Simulation summary

HSEsol gives cubic ReTe2 (Pa-3) a computed bandgap of 0.00 eV.
PBE+D3(BJ) gives trigonal Ga3InSe3S (P3m1) (+2.4% (0001) biaxial strain, out-of-plane dimension fixed) a directionally averaged hole effective mass (harmonic mean) of 0.163 m0, a strain energy per atom of 9.373 meV/atom and a mean in-plane stress (negative in compression) of 2.373 GPa.
PET-MAD-S 1.6 (machine-learned potential) predicts that tetragonal AgKO (I4/mmm) (+1.5% shear deformation between [110] and [001]) has a strain energy per atom of 0.137 meV/atom and a σ_shear of 0.138 GPa.
MACE-MPA-0 (machine-learned potential) predicts that tetragonal TaYO4 (P-4m2) has a formation energy per atom of -3.20 eV per atom. In the lab, TaYO4 (M' monoclinic, P2/c) shows a formation enthalpy of -2067 kJ/mol, or -3.571 eV/atom (powder, 298 K, oxide melt solution calorimetry with literature oxide enthalpies).
SevenNet-0+D3(BJ) (machine-learned potential) gives Ba3ZrHf2O9 (P-3m1) a min. optical phonon freq. at Γ (imag. as negative) of 84.64 cm⁻¹.
DFT-PBEsol predicts that trigonal ZnHgCdS3 (P3m1) has an electron band mass of 0.08 m0.
HSE06@PBE predicts that monoclinic K4P3Br3 (Cm) (under 1.5 GPa) has a computed minimum direct energy gap of 2.344 eV.
DFT-PBE gives InBP2 (P3m1) (on the lattice of GaBP2) a computed bandgap of 0.00 eV.
DFT-PBE predicts that orthorhombic Ta2O5 (Pmmn) (+1.5% [010] uniaxial strain) has a strain energy per atom of 2.202 meV/atom.
DFT-PBE gives TiTaNbC3 (P-3m1) a computed bandgap of 0.00 eV.
optB88-vdW gives rhombohedral SnSSe (R3m) a volume per atom of 24.4 Å3/atom.
MACE-MPA-0 (machine-learned potential) gives tetragonal HfZrCa2O6 (P4mm) a min. optical phonon freq. at Γ (imag. as negative) of 53.12 cm⁻¹.
DFT-r2SCAN predicts that monoclinic PdIrTi2Si4 (Pm) (+0.75% [010] uniaxial strain) has a volume per atom of 14.5 Å3/atom.
r2SCAN+rVV10 predicts that rhombohedral AgNb (R-3m) has a computed bandgap of 0.00 eV.
DFT-PBEsol predicts that orthorhombic TiWS4 (Imma) (under 10 GPa) has an electronic density of states near the Fermi level (within about 0.4 eV) of 0.449 states/eV per atom.
DFT-PBEsol predicts that ScIn2AlO6 (R3) has a B0 of 185 GPa.